Simulation summary

Q: What does B3PW91 give for Ag2S (Fm-3m) (remark: doubtful: the run may have ended in a false, metastable or unconverged electronic or spin state)?
A: The calculated smallest direct gap is 0.549 eV.
Experiment gives Ag2S (α, P21/c) a band gap of 0.9 eV (bulk, approximate value).

Q: What does r2SCAN+rVV10 give for beta-GaS (P6_3/mmc) (started as P63/mmc)?
A: The calculated smallest direct gap is 2.207 eV.
In experiments on it, the smallest direct gap is 2.92 eV (modulated reflectance at room temperature).

Task: estimate the hybrid DFT (HSE06) result for Sc2Ge2Te5 (P-3m1) (+1.6% biaxial strain in the (0001) plane).
Answer: calculated smallest direct gap 1.047 eV

Q: What does HSE06@PBE give for Al2SbAs (P-4m2)?
A: The calculated smallest direct gap is 1.268 eV.

Task: estimate the HSE06@PBE result for BaSrPbZrO6 (F-43m).
Answer: calculated smallest direct gap 4.263 eV

Task: estimate the SCAN result for Ti2Fe4InAs (R-3m).
Answer: calculated smallest direct gap 0.412 eV

Q: What does PBEsol0 give for ordered AlP0.2As0.4Sb0.4 (Cm) (on the lattice of Ga5PAs2Sb2)?
A: The calculated smallest direct gap is 2.222 eV.

Q: What does PBE0@PBE give for SnGeF8 (C2/m) (-1% uniaxial strain along [010])?
A: The calculated smallest direct gap is 6.778 eV.

Task: estimate the HSE06@PBE result for Y3Sn6N11 (P4bm) (on the lattice of Y3Ge6N11).
Answer: calculated smallest direct gap 1.929 eV

Q: What does DFT (PBE) give for NaAgSe (P4/nmm) (-0.75% biaxial strain in the (001) plane)?
A: The calculated smallest direct gap is 0.149 eV.

Q: What does TPSS give for Sc3Si2N3O4 (I-4m2) (at 7.5 GPa)?
A: The calculated smallest direct gap is 2.341 eV.

Task: estimate the DFT (PBE) result for InAl2P3 (P3m1) (+2% uniaxial strain along [1-100], other dimensions held).
Answer: calculated smallest direct gap 1.589 eV

Task: estimate the hybrid DFT (HSE06) result for LaScO3 (P3m1).
Answer: calculated smallest direct gap 5.418 eV
Experiment gives LaScO3 (Pnma) a band gap of 6.0 eV (onset of optical conductivity).

Task: estimate the GW (G0W0 from PBEsol) result for ordered AlTe0.5Se0.25S0.25 (P3m1) (at 4 GPa).
Answer: calculated smallest direct gap 2.050 eV

Task: estimate the optB86b-vdW result for ordered CuGa0.5Al0.5O2 (P-3m1) (+2.4% biaxial strain in the (10-10) plane).
Answer: calculated smallest direct gap 1.940 eV

Task: estimate the hybrid DFT (HSE06) result for RuSi (P2_13) (on the lattice of FeSi) (remark: doubtful: the step to a band edge, which was taken from another method's bands, may not hold here).
Answer: calculated smallest direct gap 0.417 eV

Q: What does DFT (PBE) give for YScTa2O8 (P2)?
A: The calculated smallest direct gap is 4.244 eV.

Q: What does optB88-vdW give for PbCdCl4 (P4/mmm)?
A: The calculated smallest direct gap is 2.328 eV.

Q: What does vdW-DF give for PbAs2O6 (P-31m) (on the lattice of HgAs2O6)?
A: The calculated smallest direct gap is 2.056 eV.

Task: estimate the rev-vdW-DF2 result for ordered Al0.5Ga0.5N (Pmma).
Answer: calculated smallest direct gap 1.917 eV

Task: estimate the DFT (PBEsol) result for defect chalcopyrite CdAl2S4 (I-4) (+2% biaxial strain in the (110) plane).
Answer: calculated smallest direct gap 2.692 eV
In experiments on CdAl2S4 (I-4), the optical gap is 3.94 eV (assuming a direct transition, at 85 K, from optical transmittance and reflectance, on a single crystal).

Q: What does DFT (PBEsol) give for InAl2N3 (P6_3mc) (+3.38% shear strain between [1-100] and [0001])?
A: The calculated smallest direct gap is 1.252 eV.

Task: estimate the HSEsol result for a free-standing 2D crystal of Hf3S5Te.
Answer: calculated smallest direct gap 0.851 eV

Q: What does DFT (r2SCAN) give for PbSc2TiO6 (R32) (at 6 GPa)?
A: The calculated smallest direct gap is 2.001 eV.